Calculated properties

According to r2SCAN, WTeO6 in P4mm has a ΔEf of -1.60 eV atom⁻¹.
At the PBE level, MnHf in P-6m2 (remark: not the ground state) shows a crystallographic density Dx of 10.62 g/cm^3, an average distance from each atom to its closest neighbor of 2.860 Å, an a of 3.063 Å, a unit cell dimension c of 4.494 Å and an average distance from the Mn site to its 12 nearest neighbors of 2.961 Å.
Experiment gives TaSi2 (P6222) a shear modulus of 151 GPa (295 K, resonant ultrasound spectroscopy), a Young's modulus of 359 GPa (295 K, resonant ultrasound spectroscopy) and a Poisson's ratio of 0.19 (295 K, resonant ultrasound). According to r²SCAN+rVV10, C40 TaSi2 in P6222 has a density of electronic states g(E) within roughly 0.2 eV on either side of the Fermi level of 0.316 states/eV per atom, a Hill shear modulus of 158.8 GPa, a VRH Young's modulus of 376.5 GPa, a ΔE relative to the MoSi2-type structure of -81.00 meV per atom, a Poisson's ratio from the Hill-averaged bulk and shear moduli of 0.185 and a longitudinal acoustic velocity (polycrystalline average) of 6.709 km s⁻¹.
According to r2SCAN, PbSn2Si5 in P-42m (remark: doubtful: differences from other cells or methods may come from unequal k-meshes, smearings or other settings) has a Hill shear modulus of 43.77 GPa, a VRH Young's modulus of 107.6 GPa, a C11 of 108.9 GPa, a C12 of 44.26 GPa, a C13 of 45.53 GPa and a C33 of 108.7 GPa.
According to PET-OMAD-S (machine-learned potential), SnSi3O8 in C2/m (under an applied pressure of 6 GPa) has a volume per atom of 8.6 Å^3/atom.
According to LDA, Bi2Sn2Ni3 in C2/m (biaxially strained by -0.75% in the (001) plane) has a density of electronic states g(E) within roughly 0.2 eV on either side of the Fermi level of 0.452 states/eV per atom, a strain energy of 0.925 meV per atom and an average in-plane stress (tensile positive) of -1.175 GPa.
At the LDA level, PbGa2O4 in Cc (+0.75% biaxial strain in the (001) plane) (remark: doubtful) shows an effective mass of electrons of 0.89 m_e.
In experiments on Al2Y (Fd-3m) at ambient pressure, the density is 3.933 g/cm³ (X-ray density). In experiments on Al2Y (MgCu2 type (C15), Fd-3m) at ambient pressure, a = 7.86 Å. At the r2SCAN level, Al2Y in Fd-3m (under an applied pressure of 2 GPa) shows an a of 7.792 Å, a crystallographic density Dx of 4.012 g/cm^3, an average distance from each atom to its closest neighbor of 2.913 Å, a shortest Y–neighbor distance in the first coordination shell of 3.230 Å, a longest Y bond length in the first coordination shell of 3.374 Å and a change in cell volume of -2.212 %.
According to PBE+D3, HgCd3Se2Te2 in Pmm2 has an incompressibility of 45 GPa.
At the PET-OMat-S+D3(BJ) (machine-learned potential) level, PbSi3Ge4 in Amm2 shows a Hill shear modulus of 33.45 GPa, a VRH Young's modulus of 84.05 GPa, a Poisson's ratio from the Hill-averaged bulk and shear moduli of 0.256, a longitudinal acoustic velocity (polycrystalline average) of 4.468 km s⁻¹, an aggregate shear-wave velocity VS of 2.558 km s⁻¹ and a Debye temperature derived from elastic moduli of 294.9 K.
According to PBEsol, Nb4AsP3 in Cc (Cc-type order, 50% pairs of dissimilar atoms) (remark: doubtful: it includes the strain energy of another functional's geometry) has a total-energy difference E − E(ordered C2) of -1.207 meV per atom.
At the LDA level, Ga6Fe6Zr in Immm shows a net magnetic moment μ of 0.72 Bohr magnetons per atom.